Calculated properties

r2SCAN gives trigonal Sc2HfFe5Co [No. 164] an average vacancy-set energy of 2.83 eV. the study of doping limits (r2SCAN, against HSE06's band edges) gives orthorhombic In3GaO6 [No. 33] a p-type doping limit above the VBM of 1.26 eV and an n-type Fermi-level pinning position below the conduction band edge of -1.69 eV. r2SCAN gives the (101) monoclinic Cs15LiPd8I16Cl32 surface [No. 8] an E_surf of 0.12 J/m2. a Pourbaix diagram (r2SCAN, with tabulated energies of ions and oxides) predicts that CsTaF6 [R-3m] (pH: 7) has an aqueous decomposition free energy ΔG_pbx at 1.23 V and pH 7 of 0.35 eV atom⁻¹, a fraction of non-O, non-H atoms dissolved or released as gas at pH 7 and 1.23 V of 88 % and a volume of oxygen-bearing solid decomposition products relative to the original volume at 1.23 V and pH 7 of 0.3. r2SCAN+rVV10 predicts that rhombohedral AlSi4C4N [No. 160] has a mass density of 3.24 g cm⁻³, a ΔE vs. competing phases of 29 meV/atom and an E_coh per atom of 6.43 eV atom⁻¹. r2SCAN+rVV10 gives tetragonal Na2InGaTe4 [No. 121] a heat of formation of -0.72 eV atom⁻¹. r2SCAN+U gives Ti19V4O48 [C2/m] a shear modulus of 100 GPa and a Young's modulus of 257 GPa. r2SCAN predicts that monoclinic BaSiBO4F [No. 14] has a shear modulus of 30 GPa and a Young's modulus of 80 GPa. HSE06 predicts that monoclinic NaLaCuWO6 [No. 11] has a maximum local magnetic moment of 0.77 μB, a saturation magnetization of 0.00 T and a min(E_non-FM) − E_FM of -3.8 meV per magnetic atom. DD-RSH-CAM with spin-orbit coupling gives rhombohedral LiCa3AlAs2S2 [No. 160] a calculated energy gap of 1.34 eV. r2SCAN+rVV10 gives orthorhombic CsNaLu2Te4 [No. 63] a shear modulus of 17 GPa and a Young's modulus of 44 GPa. r2SCAN+rVV10 predicts that monoclinic Sr3Sn2Se5 [No. 12] has a mass density of 5.08 g cm⁻³, a ΔE vs. competing phases of 47 meV/atom and an E_coh per atom of 4.20 eV atom⁻¹. r2SCAN predicts that orthorhombic YNiIn2 [No. 63] has a mean atomic volume of 20.6 Å³/atom. HSE06 gives monoclinic KIrTe3 [No. 11] a calculated energy gap of 0.00 eV. r2SCAN gives the (001) tetragonal Ti2FeZn2 surface [No. 139] an E_surf of 1.29 J/m2. r2SCAN gives monoclinic Ti8MoC6Sb2 [No. 8] (remark: the magnetic order is undecided) a magnetic moment per atom of 0.04 Bohr magnetons per atom. vdW-DF-cx predicts that ScO(OH) [R-3m] has a magnetic moment per atom of 0.00 Bohr magnetons per atom. r2SCAN+rVV10 predicts that tetragonal NaTa13Bi2 [No. 123] has a Wulff-shape surface energy Σγ_hkl A_hkl/ΣA_hkl of 0.93 J/m2, a percentage area of the main crystallographic form in the equilibrium habit of 70 %, a flatness of the minimum-surface-energy crystal shape of 4.36, an elongation of the Wulff shape of 1, a particle sphericity from the Wulff construction of 0.64 and a ΔE_f (5 nm particle) of 0.199 eV atom⁻¹. r2SCAN+U+rVV10 predicts that triclinic Cu3B2O6 [No. 2] has a calculated energy gap of 1.65 eV. Experiment gives it a band gap of 2.81 eV. r2SCAN predicts that tetragonal BaLaThSc2Si2S [No. 129] (remark: the magnetic order is undecided) has a magnetic moment per atom of 0.00 Bohr magnetons per atom. PBEsol predicts that cubic Th3Pd20Ge6 [No. 225] has a K_0 of 171 GPa. r2SCAN+rVV10 predicts that ludwigite-type Mg2InO2(BO3) has a mean atomic volume of 10.2 Å³/atom. r2SCAN+rVV10 predicts that the (100) monoclinic CuIrTe4 surface [No. 10] has an E_surf of 0.34 J/m2. r2SCAN gives the (210) cubic K2TaWO6 surface [No. 225] an E_surf of 1.33 J/m2.